Simulation summary

## Ag3 Nb1 Se1 Te3 (R3m)
HSE06 hybrid DFT results
lattice parameter a: 8.953 Å
c-axis length: 11.47 Å
ρ: 5.496 g/cm³
mean nearest-neighbour distance: 2.607 Å

## Co1 Fe5 Ni2 (I4/mmm), +2% isotropic strain within the (001) plane
r2SCAN meta-GGA results
total magnetic moment per atom: 2.1 μB per atom

## ordered Mg₀.₅Zn₀.₅MoP₂ (P3̄m1)
MACE-MPA-0 (machine-learned potential) results
c44: 50.43 GPa
Poisson's ratio (Voigt–Reuss–Hill average): 0.289
longitudinal sound speed in the polycrystalline material: 5.260 km s⁻¹
transverse acoustic velocity v_T in polycrystalline form: 2.867 km s⁻¹
Debye temperature Θ_D from the average sound velocity: 380.6 K

## PPbF7 (P-1)
rVV10 results
remark: doubtful
m_h* (harmonic average over directions): 3.579 m0

## Al1 Ni2 Sc3 (P4/mmm)
DFT (PBEsol) results
remark: without LO-TO splitting
ω_max(Γ): 302 cm-1

## CrCl2 (Cmc21)
DFT-LDA results
remark: not the ground state
total magnetic moment per atom: 1.3 μB per atom

## B1 In3 N8 Y4 (P3m1), under an applied pressure of 2.5 GPa
LAK results
m_h* (harmonic average over directions): 4.816 m0

## FeIr4Al3 (P4/mmm)
HSE06 hybrid DFT results
V/N: 13 Å^3/atom

## In5 S3 Sb3 (Pmm2)
r2SCAN meta-GGA results
ΔH_f: -0.4 eV per atom

## C22H12S2 (P21), at 2 GPa
rVV10 results
V/N: 9 Å^3/atom
lab value: C22H12S2 (P21) at ambient pressure: volume 10.66 Å³/atom (293 K, diffraction)

## Co3 O7 P1 (R3m)
SevenNet-0 (machine-learned potential) results
remark: not the ground state
compression modulus: 66 GPa

## ordered Cd₀.₆₂₅Hg₀.₃₇₅S₀.₈₇₅Te₀.₁₂₅ (Cm)
Stillinger-Weber (force field) results
V/N: 26 Å^3/atom